| Compound | Space group | System | Method | Remark | Volume [Å³ per atom] | lab value |
|---|---|---|---|---|---|---|
| Mg₂CdWSe₆ | Imm2 | - | DFT (r2SCAN) | - | 30.8 | - |
| NbPBr | P-6m2 | - | PBE+D3(BJ) | - | 19.3 | - |
| B1 SnC | - | - | PW91 | - | 14.5 | - |
| Sr₅Mn₂CrO₁₀ | I4/mmm | - | PBE+U | - | 13.9 | - |
| NbAg | Pm3̄m | - | r2SCAN+rVV10 | - | 17.7 | - |
| In2Ga3As5 | R3m | -1% biaxial strain in the (0001) plane | GFN1-xTB (tight binding) | - | 24.5 | - |
| NaCu₃O₂ | R3̄m | under 10 GPa pressure | DFT (PBEsol) | - | 12.9 | - |
| 4H-SiC | - | initialized in the P63mc phase | DFT (PBE) | - | 10.5 | SiC (R3m): volume = 10.33 Å³/atom (diffraction) |
| 4H-CdI₂ | P6₃mc | - | rVV10 | - | 36.5 | CdI2 (P3m1): volume = 35.47 Å³/atom (diffraction) |
| O3-NaCrO₂ | - | - | DFT (r2SCAN) | not the ground state | 10.2 | - |
| ordered K₀.₂₅Na₀.₇₅In₀.₅Al₀.₅ | P4̄m2 | - | MACE-MPA-0 (machine-learned potential) | - | 25.3 | - |
| rock salt TaC | - | - | PET-OMat-S (machine-learned potential) | - | 11.2 | volume = 11.04 Å³/atom (diffraction) |